Computed values

Calculations on ZnAlAsSe (R3m) with BEEF-vdW yield an electron effective mass of 0.11 m0.
Calculations on NiPdSn8 (C222) with MGGAC (remark: doubtful) yield an average DOS within approximately ±0.2 eV of the Fermi level of 0.360 states/eV per atom.
With PBEsol, we obtain for Mn3Pt (P-4m2) a total magnetic moment per atom of 0.0 μ_B/atom.
With r2SCAN, we obtain for V₂Ta (Cmmm) (uniaxial [100] strain of +1.6%, laterally clamped) a mean nearest-neighbour distance of 2.620 Å, a d_min(Ta–first shell) of 2.676 Å and a distance from tantalum to the furthest atom in its first coordination sphere of 3.142 Å.
With PBEsol+D3(BJ), we obtain for Pb₃CGe₂ (P-4m2) (remark: doubtful: it includes the strain energy of another functional's geometry) a formation energy from the elements of 0.8 eV atom⁻¹.
With rigid-ion Morse (force field), we obtain for α-Fe₂O₃ (under 2.5 GPa pressure) a volume per atom of 9 Å³ per atom. As measured, Fe2O3 (R-3c) at ambient pressure has a volume of 10.06 Å³/atom (diffraction).
With HISS, we obtain for V₂CSb (P6₃/mmc) (cell parameters taken from Ti₂CSb) a theoretical band-gap energy of 0.0 eV.
With PBEsol, we obtain for Ga₄PAsSb₂ (Amm2) (under 1 GPa pressure) a theoretical band-gap energy of 0.0 eV.
With CHGNet 0.3.0 (machine-learned potential), we obtain for VNaF₃ (Imma) a volume per atom of 13 Å³ per atom.
With LDA, we obtain for ScSi₂ (Cmcm) a volume per atom of 16 Å³ per atom. In experiments on ScSi2 (P6/mmm), the volume is 14.97 Å³/atom (diffraction).
Calculations on W₂TaHfC₄ (C2/m) with PET-OMat-S (machine-learned potential) yield a bulk modulus K of 308 GPa.
Calculations on GaAgS₂ (P3m1) with LDA yield a volume per atom of 18 Å³ per atom. In the lab, GaAgS2 (I-42d) shows a volume of 21.15 Å³/atom (diffraction).
With r2SCAN, we obtain for Ru₂TaZr (P4/mmm) (uniaxial strain ε = -1.2% along [100]) a volume per atom of 16 Å³ per atom.
With PBEsol, we obtain for PtPd₇Co (Imm2) (AFM, alternating (001) planes) a theoretical density of 12.97 g cm⁻³ and a mean nearest-neighbour distance of 2.678 Å.
With PBEsol, we obtain for Al₃Pd₂U (P6/mmm) (remark: not the ground state) a theoretical band-gap energy of 0.0 eV. When it is measured, the band gap is 0 eV (a metal, no gap).
With PBEsol, we obtain for In₃Ag₁₃ (Amm2) (uniaxial strain ε = +2% along [100]) a volume per atom of 18 Å³ per atom.
Calculations on SnTe₂ (R-3m) with rVV10 yield an average DOS within approximately ±0.2 eV of the Fermi level of 0.676 states/eV per atom and an E − E_pyrite of 29.92 meV/atom.
With PBEsol+D3(BJ), we obtain for Ga₃BN₂P₂ (P3m1) an average DOS within approximately ±0.2 eV of the Fermi level of 0.051 states/eV per atom.
With OFR2, we obtain for AlAgZr (P-62m) (cell parameters taken from ZrPtAl) (remark: doubtful: it relaxed to a cell whose proportions differ from the given one's by over 8%) an average DOS within approximately ±0.2 eV of the Fermi level of 0.510 states/eV per atom.
With HSE06, we obtain for Ge2HgS2Te (P-3m1) (remark: doubtful: it includes the strain energy of another functional's geometry) a formation energy from the elements of 0.0 eV atom⁻¹.
Calculations on MnCd₃S₃Se (Amm2) ((001) plane strained biaxially by +1%) with PBEsol+DMFT yield a maximum dynamically screened moment of a d shell in the paramagnetic state of 4.791 μB and a maximum instantaneous local moment of a d shell of 4.813 μB.
With r2SCAN+SOC, we obtain for Cu₂Rh₄HfSi (P4/mmm) (remark: doubtful: it includes the strain energy of another functional's geometry) a formation energy from the elements of -0.6 eV atom⁻¹.
Calculations on CuNi₂Co₇ (P3m1) (under 8 GPa pressure) with r2SCAN yield a total magnetic moment per atom of 1.4 μ_B/atom.
Calculations on Mn₂MgB₂ (I4/mmm) with PBEsol+SOC yield a total magnetic moment per atom of 0.2 μ_B/atom.